First-principles data

1. NaSc2NbO6 (sodium scandium niobium oxide) in R3: r2SCAN atomic volume 12.1 Å^3/atom
2. MgZn3Se2Te2 in Pm: HSE06 heat of formation -0.85 eV per atom
3. intermetallic NbWCuAl3 in R3m: LAK electronic DOS in a window of about ±0.2 eV centered on the Fermi energy 0.276 states/eV per atom
4. BaAg2Si2 in I4/mmm: optB86b-vdW heat of formation -0.29 eV per atom
5. YLuRu4Ge2Si2 in Amm2: rev-vdW-DF2 electronic DOS in a window of about ±0.4 eV centered on the Fermi energy 0.513 states/eV per atom, ΔE_mix vs. I4mm YRu2GeSi and I4mm LuRu2GeSi 0.609 meV atom⁻¹
6. cubic ZnO2, (110) biaxial strain, ε = +1%: GW (G₀W₀@HSE06) (remark: doubtful: the k-points may have missed a band edge, or a crossing of bands) computed VBM–CBM gap 5.55 eV [observed: ZnO2 (Pa-3): band gap = 4.6 eV (nanostructure, optical absorption)]
7. SiP in R3m, 1 GPa: HSE06+D3(BJ) computed Eg^dir 2.634 eV [observed: SiP (Cmc21) at ambient pressure: band gap = 1.71 eV]
8. NaCdPO4 in I-4: DD-RSH-CAM computed VBM–CBM gap 7.87 eV
9. intermetallic Mn3Pb in P4mm: HSE06 heat of formation 0.10 eV per atom
10. K2Li3I5 (potassium lithium iodide) in C2/m: LDA harmonic mean of the directional hole effective masses 0.759 mₑ, Hill shear modulus 6.51 GPa, aggregate Young's modulus Y (VRH) 17.49 GPa, isotropic Poisson ratio (VRH) 0.344, vL (polycrystal) 2.652 km/s
11. CsBr2 (cesium bromide) in C2/m: PBEsol atomic volume 43.0 Å^3/atom
12. wurtzite-derived Mg2PN3, uniaxial strain ∥ [001]: -0.5%: r2SCAN (remark: without LO-TO splitting) ω_max(Γ) 1003 cm⁻¹
13. Al4PBiSb2 in R3m: LDA (remark: doubtful: it includes the strain energy of another functional's geometry) heat of formation -0.12 eV per atom
14. η-Hf3N2 in R-3m: PBEsol basal-plane ρe-ph at 300 K 45.43 μΩ cm, e-ph resistivity at 300 K (I ∥ c) 25.08 μΩ cm, total EPC strength λ 0.317, electronic mean free path ℓ at 300 K 6.460 nm
15. CaMnF6 (calcium manganese fluoride) in R-3, -4.5% strain along [0001], no Poisson relaxation: PBEsol magnetization M 0.38 μ_B/atom
16. ZrNbMo2Ge2 (zirconium niobium molybdenum germanide) in P4mm: HSE06 computed VBM–CBM gap 0.00 eV
17. Li2AcBSe3S in Cm: r2SCAN (remark: without LO-TO splitting) ω_max(Γ) 626 cm⁻¹
18. intermetallic Ta3Mo5 in Fmmm: PET-MAD-S 1.6 (machine-learned potential) atomic volume 16.5 Å^3/atom
19. LaBiO4 (lanthanum bismuth oxide) in I4_1/a: PBEsol (remark: doubtful) harmonic mean of the directional hole effective masses 2.926 mₑ
20. scheelite-type SrMoO4 in I41/a, +1.5% biaxial strain in the (001) plane: PET-MAD-S 1.6 (machine-learned potential) atomic volume 14.8 Å^3/atom [observed: unstrained SrMoO4 (I41/a): volume = 14.64 Å³/atom (298 K, diffraction)]
21. LaBrI2 in Cmcm, (010) biaxial strain, ε = +3%: HSE06+D3 lattice constant a 4.475 Å, unit-cell edge length b 13.91 Å, unit-cell parameter c 10.24 Å, density 4.927 g/cm³, average nearest-neighbor distance ⟨dNN⟩ 3.148 Å, shortest I nearest-neighbour distance 3.331 Å
22. intermetallic NbMo5 in Cmmm: PBEsol vL (polycrystal) 6.429 km/s, polycrystalline shear wave velocity 3.390 km/s, Debye characteristic temperature from elastic data 451.2 K
23. intermetallic AlPb3 in Pm-3m: EAM (force field) atomic volume 27.4 Å^3/atom
24. hexagonal MnCoGe in P63/mmc, +0.8% biaxial strain in the (10-10) plane: HSE06 lowest ω_opt(Γ) (< 0 if imaginary) -31.24 cm⁻¹